Computed values

Experiment gives ZnMoO4 (P-1) an optical gap of 3.96 eV (roughly, as the cut-off of a 2 mm thickness, at an unstated temperature, by optical transmission, on a single crystal). Within r2SCAN+D3, ZnMoO4 (P-1) (remark: D3 may have made this false) is found to have a calculated bandgap energy of 3.90 eV. In the lab, Nd2Te3 (Pnma) shows a volume of 31.72 Å³/atom (153 K, diffraction). dineodymium tritelluride (#62) was studied in BLYP, where its mean atomic volume equals 35.4 Å^3/atom.